{"formula": "LiRaCl3", "sg": "R-3c", "xc": "DFT (r2SCAN)", "static dielectric constant": 14}
{"formula": "LuNiGa4", "sg": "Cmcm", "xc": "DFT (r2SCAN)", "net magnetic moment [μB/atom]": 0.0}
{"formula": "SrAlSiH", "sg": "P3m1", "xc": "DD-r2SCANH with spin-orbit coupling", "computed band gap [eV]": 1.2, "experiment": "band gap 0.63 eV (powder, optical absorption)"}
{"formula": "CaTiN2", "sg": "Pmmn", "xc": "DFT (r2SCAN)", "mean electron effective mass [m_e]": 0.36}
{"formula": "BaVO2(PO4)", "sg": "C2", "xc": "at 0 K, r2SCAN", "largest clamped Pockels coefficient r [pm/V]": 9.55, "clamped n³r in the best direction [pm/V]": 53.6, "largest clamped n³r over the permittivity along the field [pm/V]": 5.45}
{"formula": "CaZnAsH", "sg": "P3m1", "xc": "DD-r2SCANH with spin-orbit coupling", "excess of the least direct gap over the band gap by DD-r2SCANH [eV]": 0.44}
{"formula": "NiSi4", "sg": "R3m", "xc": "DFT-PBEsol", "net magnetic moment [μB/atom]": 0.0}
{"formula": "Sr3Al2As4", "sg": "C2/c", "xc": "r2SCAN+rVV10", "volume [Å³/atom]": 27}